Calculated properties

Compound	Symmetry	Case	Theory	Result	experimental value
ScRh4In3	R-3m	+6.75% shear deformation between [1-100] and [0001]	r2SCAN-L	theoretical E_gap 0.00 eV	-
SnSbAs2	R3m	-	LDA	compression modulus 46 GPa	-
body-centered cubic aluminum	-	-	LDA	atomic volume 16.3 Å³/atom	Al (Fm-3m): volume = 16.41 Å³/atom (diffraction)
InSiTe3	P-31m	+4.5% shear deformation between [11-20] and [1-100]	r²SCAN	strong-absorption onset (α = 10 μm⁻¹) 1.586 eV; optical reflectance for 589 nm light 37.75 %; real part of the complex refractive index at 589 nm 3.955; 589 nm extinction coefficient 0.929; real part of the complex refractive index at 193 nm 1.367; 193 nm extinction coefficient 2.598	-